Simulation summary

1. hexagonal Hf6PtAl2 in P-62m, No. 189, under 8 GPa: DFT (PBEsol) (remark: without LO-TO splitting) top zone-centre optical mode 343 cm-1
2. orthorhombic GaAl2N3 in Imm2, No. 44, under 5 GPa: HSE06 hybrid DFT theoretical min. direct gap 4.625 eV; vs observed: GaAl2N3 (alloy, P63mc): band gap 4.87 eV (film, optical transmittance and reflectance)
3. monoclinic Na2HgSiSeTe3 in Cm, No. 8: r2SCAN meta-GGA shear modulus (VRH average) 8.56 GPa, Young's modulus (Voigt–Reuss–Hill average) 22.77 GPa, ω_max(Γ) of the simulation cell 416.8 cm-1, Poisson's ratio (Hill) 0.330, aggregate compressional wave velocity V_P 2.620 km/s, aggregate shear-wave velocity V_S 1.319 km/s
4. orthorhombic ordered Ge0.25Si0.75 in Cmcm, No. 63, biaxial ε_∥ = -2.25%, (001) plane: Tersoff (force field) volume 20.0 Å³/atom
5. cubic Ca3GaO in Pm-3m, No. 221: DFT (PBEsol) (remark: without LO-TO splitting) top zone-centre optical mode 302 cm-1
6. RbSc2Cl7 in Cmmm: r²SCAN+D3(BJ) (remark: without LO-TO splitting) top zone-centre optical mode 309 cm-1
7. tetragonal Sc3In2Al in P4/mmm, No. 123: PET-MAD-S 1.6 (machine-learned potential) volume 21.3 Å³/atom
8. orthorhombic Sb2Se3 in Pnma, -3% biaxial strain in the (010) plane, other dimensions held: rVV10 theoretical bandgap energy 0.65 eV; vs observed: unstrained Sb2Se3 (Pnma): band gap 1.2 eV (300 K)
9. cubic Pd3Zn in Pm-3m, No. 221, biaxial ε_∥ = +1.5%, (001) plane: HSE06 hybrid DFT volume 14.6 Å³/atom
10. tetragonal LiAg2SbS4 in I-4, No. 82, +0.5% uniaxial deformation along [110]: r2SCAN meta-GGA energy relative to the unstrained structure 0.078 meV/atom, uniaxial stress (+ tensile, − compressive) 0.212 GPa
11. hexagonal ordered Nb2BSn0.5Ge0.5 in P-6m2, No. 187: DFT (PBEsol) electron-phonon resistivity at 300 K 27.9 μΩ cm
12. rhombohedral SrCaNBr in R-3m, No. 166, lattice fixed to that of SrCaNI: PET-OMAD-S+D3(BJ) (machine-learned potential) frequency of the lowest Γ-point optical mode (negative values denote imaginary frequencies) 42.63 cm-1